V4CP2 (P-62m): theory against experiment

### Lattice constant c
| source | value | notes |
|---|---|---|
| GGA-PBE | 3.158 Å | calculated |
| experiment | 3.166 Å | X-ray diffraction |

### Lattice constant a
| source | value | notes |
|---|---|---|
| GGA-PBE | 9.545 Å | calculated |
| experiment | 9.567 Å | X-ray diffraction |